DFT results

Compound; Space group; System; Theory; Remark; Result; experimental value
monoclinic ordered Rb0.5Na0.5AgSe; C2/m; -; DFT (r2SCAN); -; directional harmonic mean hole mass ⟨1/m_h*⟩⁻¹ 1.224 m_0; -
trigonal CaAg2S2 (calcium silver sulfide); P-3m1; -; DFT (r2SCAN); -; "directional harmonic mean hole mass ⟨1/m_h*⟩⁻¹ 0.485 m_0; median energy of optical transitions 5.701 eV"; -
Rb3KZn2Pb2; Pm; -; WC; doubtful: the gap is so narrow that the bands may be inverted; directional harmonic mean hole mass ⟨1/m_h*⟩⁻¹ 0.965 m_0; -
triclinic ordered CdMnS0.5Se1.5; P1; +1.2% uniaxial strain parallel to [001]; hybrid DFT (HSE06); -; "directional harmonic mean hole mass ⟨1/m_h*⟩⁻¹ 0.647 m_0; maximum local spin moment 4.489 μ_B"; -
tetragonal Li2GeI4; I4/mmm; -; r²SCAN+rVV10; -; directional harmonic mean hole mass ⟨1/m_h*⟩⁻¹ 0.146 m_0; -
tetragonal BaCu2O2 (barium copper oxide); I41/amd; +2% uniaxial strain parallel to [100]; optB88-vdW; -; directional harmonic mean hole mass ⟨1/m_h*⟩⁻¹ 0.913 m_0; -
monoclinic C7Cl5N; Pc; -; r²SCAN+rVV10; doubtful; directional harmonic mean hole mass ⟨1/m_h*⟩⁻¹ 4.396 m_0; -
monoclinic ordered MgAl1.5Ga0.5Te4; C2; -; DFT (r2SCAN); -; directional harmonic mean hole mass ⟨1/m_h*⟩⁻¹ 0.747 m_0; -
Sc2O3; Pbca; -; DFT (PBEsol); -; directional harmonic mean hole mass ⟨1/m_h*⟩⁻¹ 1.347 m_0; -
tetragonal Rb5RhSO2; P4/mmm; -; DFT (PBEsol); doubtful; directional harmonic mean hole mass ⟨1/m_h*⟩⁻¹ 3.208 m_0; -
Cd5SSeTe3; R3m; -; DFT (r2SCAN); -; directional harmonic mean hole mass ⟨1/m_h*⟩⁻¹ 0.233 m_0; -
monoclinic Na2ScSbTe4; P2/m; -; DFT (PBEsol); -; "directional harmonic mean hole mass ⟨1/m_h*⟩⁻¹ 0.252 m_0; modulus of rigidity (Hill average) 19.34 GPa; isotropic Young's modulus in the Voigt–Reuss–Hill (VRH) scheme 48.54 GPa; ν (Hill average) 0.255; aggregate compressional wave velocity V_P 3.406 km/s"; -
hexagonal CHI3; P63; external pressure of 8 GPa; rVV10; doubtful; directional harmonic mean hole mass ⟨1/m_h*⟩⁻¹ 0.457 m_0; -
rhombohedral RbYIn2Cl6 (rubidium yttrium indium chloride); R3; -; vdW-DF-cx; -; directional harmonic mean hole mass ⟨1/m_h*⟩⁻¹ 2.286 m_0; -
KRhS2; R3m; -; BEEF-vdW; -; "directional harmonic mean hole mass ⟨1/m_h*⟩⁻¹ 1.471 m_0; modulus of rigidity (Hill average) 32.78 GPa; isotropic Young's modulus in the Voigt–Reuss–Hill (VRH) scheme 83.59 GPa; elastic stiffness c11 123.6 GPa; elastic stiffness c12 45.23 GPa"; -
Ag2GeS3; Cc; -; DFT (r2SCAN); -; directional harmonic mean hole mass ⟨1/m_h*⟩⁻¹ 0.372 m_0; -
cubic LiTaRuSi (lithium tantalum ruthenium silicide); F-43m; -; SG4; -; "directional harmonic mean hole mass ⟨1/m_h*⟩⁻¹ 0.610 m_0; modulus of rigidity (Hill average) 100.2 GPa; isotropic Young's modulus in the Voigt–Reuss–Hill (VRH) scheme 258.2 GPa; elastic stiffness c11 284.3 GPa; elastic stiffness c12 163.1 GPa"; -
monoclinic Ag3P11 (silver phosphide); Cm; ε_biax = -3% in the (001) plane; SCAN; -; directional harmonic mean hole mass ⟨1/m_h*⟩⁻¹ 0.356 m_0; -
2H-WSe2; -; shear strain of +2.25% between the [1-100] and [11-20] directions; r²SCAN+rVV10; -; "directional harmonic mean hole mass ⟨1/m_h*⟩⁻¹ 0.828 m_0; median energy of optical transitions 4.353 eV; energy difference ΔE with respect to the unstrained lattice 2.607 meV per atom; shearing stress (τ) 1.787 GPa"; WSe2 (monolayer, P63/mmc): hole mass = 0.45 m_e (monolayer, temperature dependence of Shubnikov-de Haas oscillation amplitude)
beta-SnSe; Cmcm; -1.5% biaxial strain in the (001) plane; DFT (r2SCAN); doubtful: the gap is so narrow that the bands may be inverted; directional harmonic mean hole mass ⟨1/m_h*⟩⁻¹ 0.097 m_0; unstrained SnSe (orthorhombic, Pnma): hole mass = 0.15 m_e (density-of-states)
InAl4P2As3; Imm2; on the lattice of InGa4P2As3; DFT (r2SCAN); -; directional harmonic mean hole mass ⟨1/m_h*⟩⁻¹ 0.386 m_0; -
monoclinic MgIn2HfN4 (magnesium indium hafnium nitride); P2/m; -; DFT-LDA; -; directional harmonic mean hole mass ⟨1/m_h*⟩⁻¹ 0.462 m_0; -
C4H12F4O2Se2Pb2; P-1; at 4.5 GPa; rVV10; -; directional harmonic mean hole mass ⟨1/m_h*⟩⁻¹ 4.561 m_0; -
tetragonal Ba2SH2; I4/mmm; -; DFT (r2SCAN); doubtful; directional harmonic mean hole mass ⟨1/m_h*⟩⁻¹ 1.876 m_0; -